## Al4Mg4LaLi4 (space group I4/mmm)
GGA-PBE results
volume: 20.0 Å³ per atom

## NiBa2H5 (space group Pmn21)
r²SCAN results
volume: 15.3 Å³ per atom

## AuFeO2 (space group R-3m)
r²SCAN results
volume: 12.4 Å³ per atom

## Sr3Zr2O7 (space group I4/mmm)
r²SCAN results
volume: 15.0 Å³ per atom

## Co2K2O5 (space group C2/c)
r²SCAN+U results
volume: 15.6 Å³ per atom

## RbAuO(O2) (space group C2/c)
r²SCAN results
volume: 20.5 Å³ per atom

## WTeSe (space group P63mc)
r²SCAN+rVV10 results
volume: 23.0 Å³ per atom

## NbCsTe3 (space group C2221), nonmagnetic calculation
r²SCAN+rVV10 results
volume: 35.5 Å³ per atom

## SrRb2Br4 (space group I4/mmm)
r²SCAN+rVV10 results
volume: 42.2 Å³ per atom

## uranium difluoride dioxide (space group R-3m)
r²SCAN+D4 results
volume: 15.8 Å³ per atom
measured: volume = 16.03 Å³/atom (diffraction)

## BiNbO4 (space group Pnna)
r²SCAN+rVV10 results
volume: 13.8 Å³ per atom
measured: volume = 13.83 Å³/atom (diffraction)

## SnHf6BAs (space group P-6)
r²SCAN results
volume: 18.9 Å³ per atom

## Ni2TiSc4Si (space group Ima2)
GGA-PBE results
volume: 18.2 Å³ per atom

## PdBa2O2Cl2 (space group I4/mmm)
HSE results
volume: 20.7 Å³ per atom

## Ti4La3O12 (space group Im-3)
GGA-PBE results
volume: 12.7 Å³ per atom

## Ga3Te4I2Br9 (space group P1)
r²SCAN+rVV10 results
volume: 37.5 Å³ per atom